According to DFT (PBEsol), the (110) face of B2 CsH (d_slab = 21.8 Å) has an E_vac − E_VBM of 2.85 eV. According to DFT (PBE), TaNb6N7 (No. 187) (remark: doubtful) has a VRH shear modulus G of 223.5 GPa, an isotropic Young's modulus in the Voigt–Reuss–Hill (VRH) scheme of 543.6 GPa, a C11 of 589.9 GPa, a C12 of 196.4 GPa, a C13 of 132.9 GPa and a C33 of 776.8 GPa. At the DFT-LDA level, CaF2-type CoSi2 shows a density of states within about 0.4 eV of the Fermi energy of 0.348 states/eV per atom. According to r2SCAN meta-GGA, the (100) surface of CrPAs (C2/m) (14.6 Å film) (remark: doubtful) has a density of states within about 0.2 eV of the Fermi energy of 0.406 states/eV per atom. At the PET-OMat-S+D3(BJ) (machine-learned potential) level, a neutral germanium-on-ruthenium antisite defect (Ge_{Ru}) in RuGe (No. 221) (supercell of 32 atoms, under ruthenium-rich conditions) shows an E_f of 3.29 eV. According to r2SCAN meta-GGA, a neutral Cu interstitial in Ca2PbO4 (Pbam) (28-atom cell) has a displacement d_max of the most displaced host atom of 0.738 Å. At the HSE06 hybrid DFT level, HfZr2VN4 (Cmmm) shows a net magnetic moment μ of 0.23 μ_B/atom. At the HSE06@PBE level, ordered Sb2Se1.5Te1.5 (No. 2) (remark: doubtful: the k-points may have missed a band edge, or a crossing of bands) shows a calculated energy gap between occupied and unoccupied states of 0.140 eV. At the DFT (PBE) level, a neutral Al-on-As antisite (next to 2 Al and 2 In) in InAl3As4 (P-4m2) (32-atom cell) (remark: doubtful: the moment doesn't fit the electron count, so bands are partly filled on this k-mesh) shows a total spin magnetic moment of the cell of 0.570 μ_B and a largest atomic spin magnetic moment of 0.038 μ_B. At the PET-OMAD-S (machine-learned potential) level, Cu4ZnHgSi2Se8 (C2) shows a ΔHf of -0.32 eV/atom. At the DFT (PBE) level, the (001) surface of FeCoNi (P2/m) (6.1 Å film) shows a net magnetic moment μ of 1.73 μ_B/atom. Measurements on undoped Si3N4 (cubic spinel, Fd-3m) find a band gap of 4.8 eV (powder, soft X-ray absorption and emission spectroscopy). According to TASK, a neutral missing silicon atom (v_{Si}) (4-fold site) in γ-Si3N4 (No. 227) (28 atoms/cell) has a calculated widest band gap in the vicinity of the Fermi level of 3.159 eV and a calculated energy gap between occupied and unoccupied states of 1.107 eV.